crystal	space group	system	functional	remark	result	lab value
alpha-PbO2-type GeO2	-	-	rigid-ion Morse (force field)	-	V/N 9.3 Å³/atom	GeO2 (P42/mnm): volume = 9.22 Å³/atom (diffraction)
HgTe	F-43m	(110) surface, 14.1 Å film	PBE	-	E_vac − E_CBM 4.66 eV	HgTe (F-43m): electron affinity = 5.5 eV
orthorhombic SrPbZrTiO6	Pmm2, No. 25	-	r2SCAN	-	calculated band gap Eg 2.77 eV	-
rhombohedral MnNiAs2O6	R3m, No. 160	-	rSCAN	doubtful: it includes the strain energy of another functional's geometry	ΔH_mix relative to MnAsO3 (R3m) and NiAsO3 (R3m) -87.96 meV per atom	-
Nb2CN	R-3m	neutral C vacancy, 28-atom cell, from the pure elements	MACE-MPA-0 (machine-learned potential)	-	defect formation enthalpy ΔHf 0.66 eV	-
cubic Ir4C	Pm-3m, No. 221	-	PW91	-	DOS within ~0.4 eV of EF 1.204 states/eV per atom	-
rhombohedral ordered Ge1.5Si1.5N4	R3, No. 146	C-for-N substitution (next to 3 Ge), 1 out of 16	HSE06@PBE	doubtful	calculated max. energy gap near EF 2.349 eV	-
wurtzite AlSb	P63mc, No. 186	(11-20) facet, 8.7 Å slab	PBEsol	-	surface energy σ 0.57 J m⁻²	-
WVSe2Te2	P-6m2	-	rVV10	-	DOS within ~0.4 eV of EF 0.315 states/eV per atom; spin polarization near the Fermi level -25.19 %; maximum atom-resolved spin moment 0.873 Bohr magnetons	-
trigonal ordered Mg0.5Zn0.5O	P3m1, No. 156	In-for-Zn substitution, 1 out of 9	r2SCAN	-	calculated max. energy gap near EF 1.987 eV; calculated gap between the highest occupied and lowest unoccupied levels 0.000 eV	Mg0.5Zn0.5O (alloy): band gap = 4.5 eV (film, metastable solid solution)
luzonite-type Ga3InP4	P-43m	Co substituting for Ga, 1 in 12	PBEsol	-	net spin magnetic moment per cell 2 Bohr magnetons; maximum atom-resolved spin moment 1.232 Bohr magnetons	-
orthorhombic ordered Ta0.25Nb0.75O2	Cmmm, No. 65	-	RPBE	-	DOS within ~0.4 eV of EF 0.470 states/eV per atom	-
orthorhombic TiCu2	Cmcm, No. 63	(001) facet, 8.7 Å slab	EAM (force field)	-	surface energy σ 1.56 J m⁻²	-
triclinic TlTiAsSe5	P-1, No. 2	-	PBEsol	-	calculated band gap Eg 0.77 eV	-
CuGaS2	P3m1	(11-20) surface, 7.5 Å film	LDA	-	VBM depth below vacuum 5.47 eV	-
monoclinic NiFe	C2/m, No. 12	-	LDA	-	net magnetic moment μ 1.62 μB/atom	NiFe (alloy, Fm-3m): saturation moment per atom = 1.64 μB (magnetic induction)
tetragonal Sn3PbSeS3	P4/mmm, No. 123	-	LDA	doubtful: the cell and its end members may not have kept one structure	ΔH_mix relative to Pb4SeS3 (Pm-3m) and Sn4SeS3 (Pm-3m) 4.752 meV per atom	-
monoclinic WMoS3Se	Cm, No. 8	two-dimensional crystal, 1 ML	PBE	-	average electron effective mass 0.40 m_e	-
monoclinic In3GaPAs3	Pm, No. 6	-	PET-OMat-S (machine-learned potential)	-	V/N 27.3 Å³/atom	-
monoclinic HfPt2Se6	C2/m, No. 12	two-dimensional crystal, 1 ML	PBE+D3(BJ)	-	average nearest-neighbour interatomic distance 2.543 angstrom; thickness t measured between outermost atomic centres 3.226 angstrom; lattice constant a 3.721 angstrom; b lattice parameter 18.45 angstrom	-
monoclinic TiSnS2Se2	C2/m, No. 12	two-dimensional crystal, 1 ML	r2SCAN	-	calculated band gap Eg 0.00 eV	-
trigonal K2PtC2	P-3m1, No. 164	(11-20) facet, 5.1 Å slab	HSE06@PBE	-	E_vac − E_CBM 0.62 eV	-
ordered In0.25Ga0.75Se	-	Zn-for-In substitution in a sheet, 1 out of 4	r2SCAN+rVV10	-	net spin magnetic moment per cell 1 Bohr magnetons; maximum atom-resolved spin moment 0.103 Bohr magnetons	-
monoclinic HfTiN2BrCl	Pm, No. 6	-	LDA	doubtful: it includes the strain energy of another functional's geometry	E_f -1.92 eV atom⁻¹	-